crystal	space group	case	expt.	functional	average volume per atom [Å3/atom]
Ca2RuH6	Fm-3m	-	-	MACE-MPA-0 (machine-learned potential)	11
tetragonal Pb2SSe	P4/nmm, No. 129	-	-	rev-vdW-DF2	28
HfZr4N5	Immm	-	-	PBEsol	12
orthorhombic Ca2NiGaGe2	Pnnm, No. 58	-	-	PBE	21
orthorhombic Pb2TiHfO6	Amm2, No. 38	-	-	PW91	14
trigonal Sn2Ge5Si	P3m1, No. 156	under biaxial strain of -2.4% in the (0001) plane	-	SevenNet-l3i5 (machine-learned potential)	25
GeSb2Te4	R-3m	+1% biaxial strain in the (0001) plane	-	PBEsol	29
SnSi7	Cm	-	-	PET-OMat-S (machine-learned potential)	22
tetragonal Sn2AlTaO6	P4/mmm, No. 123	-	-	PBE	12
monoclinic LiAu	P2/m, No. 10	-	-	PBE	16
hexagonal CuCd4As3	P-6m2, No. 187	-	-	PBEsol	21
zinc-blende GaAs	-	under biaxial strain of -1% in the (001) plane	unstrained GaAs (F-43m): volume = 22.59 Å³/atom (diffraction)	PBEsol	23